SevenNet-0 (machine-learned potential) run on ordered W₀.₅Mo₀.₅ in Cmme, +1.6% (001) biaxial strain, out-of-plane dimension fixed finished: E(ε) − E(0) = 15.17 meV/atom, average in-plane stress (tensile positive) = 8.970 GPa
SevenNet-l3i5+D3(BJ) (machine-learned potential) run on SrSbSe2F in P4/nmm, -2.4% biaxial strain in the (001) plane finished: V/N = 23 Å^3/atom
DFT-PBE run on NaLiSe in F4̄3m, -2.25% biaxial strain parallel to (001) finished: harmonic mean of the directional hole effective masses = 0.698 m_0, E(ε) − E(0) = 4.485 meV/atom, average in-plane stress (tensile positive) = -1.392 GPa
PBE+D3 run on zinc-blende GaSb in F-43m, +1.6% uniaxial strain along [001] (remark: without LO-TO splitting) finished: ω_max(Γ) = 214 cm-1; vs experiment: unstrained GaSb (zinc blende, F-43m): highest zone-centre phonon = 225.6 cm⁻¹ (Raman scattering)
DFT-r2SCAN run on TiNbWC₃ in P3m1 finished: electronic density of states near the Fermi level (within about 0.2 eV) = 0.361 states/eV per atom
PET-OMat-S (machine-learned potential) run on Pb₂HgSeTe₂ in P3̄m1 finished: V/N = 31 Å^3/atom
PET-OMat-S (machine-learned potential) run on LuRhCo in Imma, +1.5% biaxial strain parallel to (001) finished: V/N = 16 Å^3/atom
optB88-vdW run on MoSiC2 in P63mc (remark: doubtful: it includes the strain energy of another functional's geometry) finished: formation energy from the elements = 0.2 eV/atom
HSE06@PBE run on β-trigermanium tetranitride, +2.4% (0001) biaxial strain, out-of-plane dimension fixed finished: calculated band gap = 2.7 eV
DFT-PBE run on Hf₃SnO₈ in Pmm2, uniaxial strain ∥ [100]: -1% finished: V/N = 11 Å^3/atom
MACE-MPA-0 (machine-learned potential) run on In₄P₂NSb in R3m finished: V/N = 26 Å^3/atom
DFT-r2SCAN run on TiO₂ (titanium(IV) oxide) in P3₂21 finished: V/N = 20 Å^3/atom; vs experiment: TiO2 (P42/mnm): volume = 10.41 Å³/atom (diffraction)